Simulation summary

## SnMgAs2 (R3m), -1.5% uniaxial deformation along [0001]
PBEsol results
remark: doubtful
DOS within ~0.2 eV of E_F: 0.067 states/eV per atom

## Au5Sr (P6/mmm)
PBE results
DOS within ~0.2 eV of E_F: 0.349 states/eV per atom

## VTaBe2P2 (P-6m2)
PBE results
DOS within ~0.2 eV of E_F: 0.758 states/eV per atom
degree of spin polarisation around E_F: 29.70 %
largest atomic spin magnetic moment: 1.084 μB

## NiAgAsCl (R3m)
r2SCAN results
DOS within ~0.2 eV of E_F: 0.667 states/eV per atom
average v_F: 2.748 10⁵ m/s

## BiGaPd3S2 (R-3m), ε_biax = -3% in the (10-10) plane
PBEsol results
DOS within ~0.2 eV of E_F: 0.422 states/eV per atom

## BaC2 (barium carbide) (P6/mmm)
PBEsol results
DOS within ~0.2 eV of E_F: 0.242 states/eV per atom
average v_F: 8.285 10⁵ m/s

## Ge2SbGaTe5 (P3m1), ε_biax = -2% in the (0001) plane
PBE+rVV10L results
DOS within ~0.2 eV of E_F: 0.331 states/eV per atom
total energy per atom referenced to zero strain: 5.202 meV/atom
mean in-plane stress (negative in compression): -1.499 GPa

## Re6IrPd (P-6m2)
PBE results
DOS within ~0.2 eV of E_F: 0.500 states/eV per atom

## BiSnSbTe4 (R3m)
r2SCAN+SOC results
DOS within ~0.2 eV of E_F: 0.249 states/eV per atom

## VZrC2 (R-3m), -1.2% uniaxial deformation along [11-20]
LDA results
DOS within ~0.2 eV of E_F: 0.418 states/eV per atom
average v_F: 4.193 10⁵ m/s
total energy per atom referenced to zero strain: 2.142 meV/atom
uniaxial stress (tension positive): -5.523 GPa

## RuSr2O2S2 (Imm2), (001) in-plane biaxial strain of +2%, no out-of-plane cell relaxation
PBEsol results
remark: doubtful: the average over energy may be far from the value at the Fermi level itself, and can even change the other way
DOS within ~0.2 eV of E_F: 0.538 states/eV per atom

## VTaPdS6, 2D form
WC results
DOS within ~0.2 eV of E_F: 0.563 states/eV per atom
degree of spin polarisation around E_F: 62.65 %
largest atomic spin magnetic moment: 1.253 μB

## W2Mo (P-3m1), -1.5% biaxial strain in the (0001) plane
PBEsol results
DOS within ~0.2 eV of E_F: 0.493 states/eV per atom
average v_F: 8.111 10⁵ m/s
mean in-plane stress (negative in compression): -8.099 GPa

## NiFeB2 (Amm2)
r2SCAN results
DOS within ~0.2 eV of E_F: 0.279 states/eV per atom
average v_F: 4.318 10⁵ m/s
degree of spin polarisation around E_F: 8.70 %
largest atomic spin magnetic moment: 1.644 μB

## hcp chromium
PBE results
DOS within ~0.2 eV of E_F: 1.594 states/eV per atom
average v_F: 3.106 10⁵ m/s
total energy with respect to the body-centered cubic phase: 410.4 meV/atom

## In (I4/mmm)
WC results
DOS within ~0.2 eV of E_F: 0.469 states/eV per atom
average v_F: 14.83 10⁵ m/s

## cubic NbCaO3
LDA results
DOS within ~0.2 eV of E_F: 0.234 states/eV per atom

## Ni2KSe2 (I4/mmm), ε_biax = +1% in the (001) plane
PBEsol results
DOS within ~0.2 eV of E_F: 1.073 states/eV per atom
total energy per atom referenced to zero strain: 0.826 meV/atom
mean in-plane stress (negative in compression): 0.680 GPa

## SnTaS3Se (P3m1)
LAK results
DOS within ~0.2 eV of E_F: 0.429 states/eV per atom

## PdNiGeSi (Pm), ε_biax = +2% in the (100) plane
PBEsol results
DOS within ~0.2 eV of E_F: 0.290 states/eV per atom
total energy per atom referenced to zero strain: 7.964 meV/atom
mean in-plane stress (negative in compression): 4.322 GPa

## V3Ge (Pm-3m)
PBE results
DOS within ~0.2 eV of E_F: 1.165 states/eV per atom

## CoFeB2 (Amm2), [001]–[100] shear strain: +4.5%
r2SCAN results
DOS within ~0.2 eV of E_F: 0.526 states/eV per atom
average v_F: 2.363 10⁵ m/s
degree of spin polarisation around E_F: -29.61 %
largest atomic spin magnetic moment: 1.536 μB

## Sc2Ag5Al (R-3m), -3% uniaxial strain along [11-20]
PBE results
DOS within ~0.2 eV of E_F: 0.608 states/eV per atom
total energy per atom referenced to zero strain: 1.912 meV/atom
uniaxial stress (tension positive): -0.736 GPa

## NaMg (Pmmn)
PW91 results
DOS within ~0.2 eV of E_F: 0.451 states/eV per atom

## Si5C4Sn (R3m), at 20 GPa
revTPSS results
DOS within ~0.2 eV of E_F: 0.261 states/eV per atom

## CuLiAgS2 (I-4m2)
PBEsol+D3(BJ) results
DOS within ~0.2 eV of E_F: 0.550 states/eV per atom

## TaSi2C3 (P3m1), +3% uniaxial strain along [0001], other dimensions held
PBEsol results
DOS within ~0.2 eV of E_F: 0.425 states/eV per atom
total energy per atom referenced to zero strain: 13.57 meV/atom
uniaxial stress (tension positive): 12.18 GPa

## HfZrTi2Si4 (Pm), +2% biaxial strain in the (010) plane
PBEsol results
DOS within ~0.2 eV of E_F: 0.325 states/eV per atom
total energy per atom referenced to zero strain: 10.51 meV/atom
mean in-plane stress (negative in compression): 5.198 GPa

## ordered Ba0.5Ca0.5MnO3 (Fm-3m)
PBE results
remark: not the ground state; doubtful
DOS within ~0.2 eV of E_F: 0.301 states/eV per atom
degree of spin polarisation around E_F: 92.02 %

## PdNi (P-6m2), +1.5% biaxial strain in the (10-10) plane, other dimensions held
SCAN results
DOS within ~0.2 eV of E_F: 2.016 states/eV per atom
average v_F: 2.004 10⁵ m/s
degree of spin polarisation around E_F: -86.41 %
largest atomic spin magnetic moment: 0.963 μB

## SnIn (Pm-3m)
WC results
DOS within ~0.2 eV of E_F: 0.549 states/eV per atom
average v_F: 12.60 10⁵ m/s

## Fe3Si (triiron silicide) (Fm-3m)
PBEsol results
DOS within ~0.2 eV of E_F: 0.822 states/eV per atom
average v_F: 2.268 10⁵ m/s
degree of spin polarisation around E_F: 2.38 %
largest atomic spin magnetic moment: 2.468 μB
lab value: ordered moment = 1.2 μB (for Fe)